Calculated properties

bismite (bismuth sesquioxide)
functional: AM05
volume: 16.6 Å^3/atom
experiment: volume = 16.51 Å³/atom (diffraction)

terbium manganite (TbMnO3) [Pnma, #62]
functional: BLYP
volume: 12.1 Å^3/atom
experiment: volume = 11.49 Å³/atom (diffraction)

ytterbium (Yb) [Fm-3m, #225]
functional: OFR2
volume: 33.2 Å^3/atom
experiment: Yb (P63/mmc): volume = 41.63 Å³/atom (diffraction)

Li2CdGeS4 [Pmn21]
functional: revPBE
volume: 22.6 Å^3/atom
experiment: volume = 21.10 Å³/atom (296 K, diffraction)

CsB3O5 [P212121]
functional: r2SCAN+rVV10
volume: 13.1 Å^3/atom
experiment: volume = 13.35 Å³/atom (diffraction)

TaPt3 [P21/m]
functional: r2SCAN+D3
volume: 15.4 Å^3/atom
experiment: volume = 15.35 Å³/atom (diffraction)

K3NaSn3Se8 [P4/nbm, #125]
functional: vdW-DF-cx
volume: 30.0 Å^3/atom

Li2In2SiSe6 [Cc, #9]
functional: HSE06+D3
volume: 23.7 Å^3/atom
experiment: volume = 25.07 Å³/atom (296 K, diffraction)

chalcocyanite (cupric sulfate)
functional: PBE+D3
volume: 11.6 Å^3/atom
experiment: volume = 11.27 Å³/atom (100 K, diffraction)

corundum-type divanadium trioxide
functional: LAK
volume: 10.4 Å^3/atom
experiment: volume = 9.86 Å³/atom (diffraction)

spinel ferrous chromite
functional: BEEF-vdW
volume: 10.8 Å^3/atom
experiment: volume = 10.50 Å³/atom (diffraction)

MoSi2-type Hf2Cu [I4/mmm]
functional: r2SCANh
volume: 18.6 Å^3/atom
experiment: volume = 18.64 Å³/atom (diffraction)